DFT results

Task: estimate the r²SCAN result for CaY2BeO5 (P21/c).
Answer: V/N 11.3 Å3/atom

Task: estimate the r²SCAN result for TiIrGe (Pnma).
Answer: V/N 15.2 Å3/atom

Q: What does GGA-PBEsol give for Ti3NbAl2C2 (P3m1)?
A: The V/N is 13.8 Å3/atom.

Q: What does r²SCAN+D4 give for Y4TeS2 (R-3m)?
A: The V/N is 25.4 Å3/atom.

Q: What does r²SCAN give for Ba8SnW16O51(TeO3)7 (Cm)?
A: The V/N is 14.9 Å3/atom.

Task: estimate the r²SCAN+rVV10 result for In2BiSe (P-3m1).
Answer: V/N 33.7 Å3/atom

Task: estimate the r²SCAN+rVV10 result for RbCeCuTe4 (P4/nmm).
Answer: V/N 30.7 Å3/atom

Task: estimate the r²SCAN result for Zn2SnO4 (P4122).
Answer: V/N 11.6 Å3/atom

Task: estimate the r²SCAN result for Lu6Ge4O17 (P2/c).
Answer: V/N 13.6 Å3/atom
In experiments on Lu6Ge4O17 (P2/c), the volume is 13.47 Å³/atom (diffraction).

Task: estimate the r²SCAN result for Sc2SiTe (I41/amd).
Answer: V/N 23.2 Å3/atom

Task: estimate the r²SCAN result for Ba2TiO4 (I4/mmm).
Answer: V/N 15.3 Å3/atom
Experimentally, Ba2TiO4 (P21/c) has a volume of 17.61 Å³/atom (diffraction).

Task: estimate the r²SCAN+rVV10 result for MgCN2 (I-42d).
Answer: V/N 13.5 Å3/atom

Q: What does r²SCAN give for LaZr5N4 (C2/m)?
A: The V/N is 15.9 Å3/atom.

Q: What does r²SCAN give for BaAg4Ga2 (Cmmm)?
A: The V/N is 21.7 Å3/atom.

Task: estimate the r²SCAN+rVV10 result for Y3GaO6 (Cmc21).
Answer: V/N 13.1 Å3/atom

Q: What does r²SCAN+rVV10 give for YMg4Rh (Pmma)?
A: The V/N is 21.8 Å3/atom.

Q: What does r²SCAN+rVV10 give for SrLa5Te8 (I-4)?
A: The V/N is 32.6 Å3/atom.

Task: estimate the r²SCAN result for BiAl2S4 (P4/nnc).
Answer: V/N 24.8 Å3/atom

Task: estimate the r²SCAN+rVV10 result for β-GaO(OH).
Answer: V/N 7.8 Å3/atom
When GaO(OH) (Pnma) is measured, the volume is 8.19 Å³/atom (diffraction).

Q: What does r²SCAN give for Sc5SbTe5 (C2/m)?
A: The V/N is 27.4 Å3/atom.

Task: estimate the r²SCAN result for B3 AlP (spin-paired calculation).
Answer: V/N 20.6 Å3/atom

Q: What does HSE06+D3 give for SmOI (P4/nmm)?
A: The V/N is 23.4 Å3/atom.

Q: What does r²SCAN+U+rVV10 give for SrBiFeTiO6 (R3)?
A: The V/N is 12.2 Å3/atom.

Q: What does r²SCAN+rVV10 give for C6O10N10F2 (P21/c)?
A: The V/N is 12.0 Å3/atom.
In the lab, it shows a volume of 12.67 Å³/atom (150 K, diffraction).

Q: What does r²SCAN give for Mn2OsGe5 (P-4n2)?
A: The V/N is 15.1 Å3/atom.

Task: estimate the r²SCAN result for Y2NiGe4 (Amm2) (spin-paired calculation).
Answer: V/N 19.3 Å3/atom

Q: What does r²SCAN give for Ag16PbMg7Ge8O32 (I-4)?
A: The V/N is 14.0 Å3/atom.

Task: estimate the r²SCAN result for alpha-Mg3Bi2.
Answer: V/N 27.9 Å3/atom

Task: estimate the r²SCAN+rVV10 result for defect chalcopyrite HgGa2S4 (I-4).
Answer: V/N 22.4 Å3/atom
In the lab, it shows a volume of 22.21 Å³/atom (diffraction).

Task: estimate the r²SCAN result for Cd5OS4 (I-4).
Answer: V/N 23.2 Å3/atom

Task: estimate the r²SCAN+rVV10 result for Mg2ZnTe3 (Cc).
Answer: V/N 31.6 Å3/atom

Q: What does r²SCAN give for YZrCo6 (R3m)?
A: The V/N is 14.0 Å3/atom.